LDA gives a (1 0 0) slab of FH₅Rb₂Si (I4mm) (11.4 Å thin film) an electron affinity (EA) of 2.1 eV. HSE06 gives a (11-20) slab of Al₄AsGaSb₄ (R3m) (8.6 Å thin film) an electron affinity (EA) of 3.9 eV. r²SCAN predicts that a (0 1 0) slab of BiClO₂Sr (P2₁/m) (6.3 Å thin film) has an electron affinity (EA) of 1.7 eV. LDA gives the (100) surface of Ga2BAs3 (I-4m2) (7.5 Å film) an electron affinity (EA) of 4.8 eV. PBEsol gives a (1 1 0) slab of BiIn₂Sb (I-42d) (7.0 Å thin film) an electron affinity (EA) of 4.3 eV. rMS-RPBEl predicts that a (10-11) slab of OSr (P6₃/mmc) (14.9 Å thin film) has an electron affinity (EA) of 2.0 eV. In the lab, OSr (Fm-3m) shows an electron affinity of 1 eV. PBEsol predicts that a (0 0 1) slab of KO₃Tc (P2₁/m) (19.6 Å thin film) has an electron affinity (EA) of 2.7 eV. HSE12 predicts that a 2D slab of MoS₃SeW (remark: doubtful) has an electron affinity (EA) of 3.9 eV. LDA gives a 2D slab of MoTe₂ (P-6m2) (number of layers: 1) an electron affinity (EA) of 4.1 eV. Experiment gives MoTe2 (P63/mmc) an electron affinity of 4.14 eV (film, 5.6 nm, UPS valence edge combined with the Tauc gap). HSE06 gives a (10-10) slab of CdMgSe₃Zn (P6₃mc) (10.8 Å thin film) an electron affinity (EA) of 3.8 eV. PBEsol gives a (0 1 0) slab of HgMgS₂ (Cm) (9.4 Å thin film) (remark: doubtful: the cell's symmetry or starting geometry may have kept it from a lower structure) an electron affinity (EA) of 4.4 eV. HISS gives a (001) film of YAgS2 (about 12 Å thick (on the ordered crystal's own axes), with Se for the outermost S) an electron affinity (EA) of 3.4 eV.